Simulation summary

Task: estimate the PET-OMAD-S (machine-learned potential) result for In₃Te (indium telluride) (Imm2).
Answer: mean atomic volume 28 Å³ per atom

Task: estimate the SevenNet-0 (machine-learned potential) result for Rh₄S₃Sb₄Se (R3).
Answer: mean atomic volume 19 Å³ per atom

Task: estimate the PBEsol result for Zr₄N₅ (zirconium nitride) (I4/m).
Answer: mean atomic volume 13 Å³ per atom

Task: estimate the r2SCAN result for the Ag-Zn-In compound Ag₂Zn₃In₃ (R32).
Answer: mean atomic volume 19 Å³ per atom

Task: estimate the SevenNet-l3i5 (machine-learned potential) result for delafossite AgInO2 (R-3m).
Answer: mean atomic volume 15 Å³ per atom
Experimentally, AgInO2 (R-3m) has a volume of 14.63 Å³/atom (diffraction).

Task: estimate the r2SCAN result for Sc6ZnSe2 (P-62m).
Answer: mean atomic volume 20 Å³ per atom

Q: What does MACE-MPA-0 (machine-learned potential) give for Ag₃NbSeTe₃ (R3m)?
A: The mean atomic volume is 33 Å³ per atom.

Q: What does PBEsol give for CPb₂Si₅ (P3m1)?
A: The mean atomic volume is 21 Å³ per atom.

Q: What does PET-MAD-S 1.6 (machine-learned potential) give for Al₃AsB₄N₆ (R3m)?
A: The mean atomic volume is 9 Å³ per atom.

Task: estimate the optPBE-vdW result for Hg2BeSTe2 (I-4m2).
Answer: mean atomic volume 29 Å³ per atom

Q: What does PBEsol give for MAX-phase CGaNb₂?
A: The mean atomic volume is 14 Å³ per atom.

Task: estimate the PBEsol result for CoGaGe (P4/nmm) (-2.4% biaxial strain in the (001) plane).
Answer: mean atomic volume 13 Å³ per atom

Task: estimate the PBEsol result for Zn6SSe2Te3 (Pmm2).
Answer: mean atomic volume 24 Å³ per atom

Task: estimate the PET-OMAD-S (machine-learned potential) result for ordered Cs₁.₅Rb₁.₅Bi (P3m1) (biaxially strained by +0.8% in the (0001) plane).
Answer: mean atomic volume 53 Å³ per atom

Q: What does PBEsol give for Mg₂CdZn₄O₇ (magnesium cadmium zinc oxide) (R3m)?
A: The mean atomic volume is 12 Å³ per atom.

Task: estimate the r2SCAN result for AlCo₂GaPd₂Re₂ (P4̄m2).
Answer: mean atomic volume 14 Å³ per atom